DFT-PBEsol gives Ti3NbCo2 (space group P4/mmm) (remark: without LO-TO splitting) a highest zone-center phonon frequency of 323 cm⁻¹.
mTASK gives monoclinic Mn2CN2O2 (space group C2/m, No. 12) a net magnetic moment of 0.00 μB per atom.
OFR2 predicts that rhombohedral FeCl2F6 (space group R-3, No. 148) (same cell size and shape as OsCl2F6) has a spin polarisation near the Fermi level of 93.95 % and a largest spin moment on one atom of 2.277 μB.
WC predicts that orthorhombic Ga2In2B2AsSb5 (space group Pmm2, No. 25) (at 4.5 gigapascals) has a density of states within about 0.4 eV of the Fermi level of 0.069 states/eV per atom.
DFT-r2SCAN gives cubic NaCrF6 (sodium chromium fluoride) (space group Fm-3m, No. 225) (same cell size and shape as NaMoF6) (remark: doubtful: the average over energy may be far from the value at the Fermi level itself, and can even change the other way) a density of states within about 0.2 eV of the Fermi level of 0.992 states/eV per atom.
DFT-HSE06 predicts that tetragonal Rb2BaIrO4 (rubidium barium iridium oxide) (space group I-4m2, No. 119) (same cell size and shape as K2BaIrO4) has a largest spin moment on one atom of 1.724 μB.
DFT (LDA) gives orthorhombic RbTlLi2Cd2Te4 (space group C222, No. 21) (remark: doubtful) a hole mass (harmonic mean over directions) of 0.451 m_e.
WC gives tetragonal intermetallic IrCoAl2 (space group P4/mmm, No. 123) ((001) biaxial strain, ε = +2%) a net magnetic moment of 0.07 μB per atom.
WC predicts that hexagonal HfTiP (hafnium titanium phosphide) (space group P-62m, No. 189) (uniaxial strain ε = +1% along [11-20]) has a calculated band gap of 0.00 eV.
LAK gives tetragonal intermetallic Hf2Mn (space group I4/mmm, No. 139) a density of states within about 0.2 eV of the Fermi level of 1.107 states/eV per atom and a mean Fermi velocity of 2.461 10⁵ m/s.
DFT (LDA) gives trigonal CsKTeSe (space group P3m1, No. 156) (uniaxial strain ε = -1.2% along [11-20]) (remark: doubtful) a hole mass (harmonic mean over directions) of 1.287 m_e.
DFT-PBEsol gives TiAlN2 (space group R-3m) a formation energy of -1.56 eV per atom.
DFT (LDA) predicts that tetragonal AgCu5P (silver copper phosphide) (space group P4/mmm, No. 123) ((100) biaxial strain, ε = +1.2%) has a calculated band gap of 0.00 eV.
DFT-r2SCAN predicts that monoclinic Cs2U2O7 (cesium uranium oxide) (space group C2/m, No. 12) (under biaxial strain of +2.25% in the (001) plane, other dimensions fixed) has an energy relative to the unstrained cell of 12.49 meV/atom and a mean in-plane stress, positive in tension of 4.234 GPa.
CHGNet 0.3.0 (machine-learned potential) predicts that trigonal BaHfNb2O8 (barium hafnium niobium oxide) (space group P-3m1, No. 164) has a shear modulus (Hill average) of 8.95 GPa, a Young's modulus (Hill average) of 25.11 GPa, an elastic constant C11 of 73.52 GPa, an elastic constant C12 of 56.01 GPa, an elastic constant C13 of 19.91 GPa and an elastic constant C33 of 63.07 GPa.
optB88-vdW predicts that orthorhombic In5PAs4 (space group Imm2, No. 44) (remark: without LO-TO splitting) has a highest zone-center phonon frequency of 294 cm⁻¹.
DFT-PBEsol predicts that VHfS4 (space group I-4) (spins alternating (110) planes) has a net magnetic moment of 0.00 μB per atom.
DFT-PBEsol predicts that monoclinic V3SnO8 (vanadium tin oxide) (space group P2, No. 3) ((100) biaxial strain, ε = +0.75%) has a net magnetic moment of 0.25 μB per atom.
DFT-r2SCAN predicts that hexagonal Na2AgAuTe2 (sodium silver gold telluride) (space group P-6m2, No. 187) has a density of states within about 0.2 eV of the Fermi level of 0.026 states/eV per atom, a shear modulus (Hill average) of 11.69 GPa, a Young's modulus (Hill average) of 31.37 GPa, an elastic constant C11 of 90.91 GPa, an elastic constant C12 of 63.03 GPa and an elastic constant C13 of 12.20 GPa.
r2SCAN+D3(BJ) gives C18H8N4O2 (space group C2/m) (at 1 GPa) a lattice constant a of 10.18 Å, a lattice constant b of 15.82 Å, a lattice constant c of 3.613 Å, a density of 1.785 g/cm³ and a mean distance to the nearest neighbour of 1.200 Å. In experiments on C18H8N4O2 (C2/m), a = 10.591, b = 16.035, c = 3.802 Å (296 K, X-ray diffraction, on the paper's own axes).
DFT-r2SCAN predicts that AlGa (space group R-3m) (-1.5% biaxial strain in the (0001) plane) (remark: doubtful: the k-mesh, or the interpolation on it, may be too coarse) has a lowest optical phonon at the zone centre (negative if imaginary) of 100.6 cm⁻¹.
CHGNet 0.3.0 (machine-learned potential) gives monoclinic Pt3Si ((001) biaxial strain, ε = +1.5%) a volume of 15.3 Å³ per atom.
RPA@r2SCAN gives BeGeN2 (space group I-42d) a formation energy of -0.76 eV per atom.
EAM (force field) gives Fe2PtNi9 (space group P4/mmm) a shear modulus (Hill average) of 70.75 GPa, a Young's modulus (Hill average) of 187.2 GPa, an elastic constant C11 of 228.1 GPa, an elastic constant C12 of 150.4 GPa, an elastic constant C13 of 154.3 GPa and an elastic constant C33 of 211.7 GPa.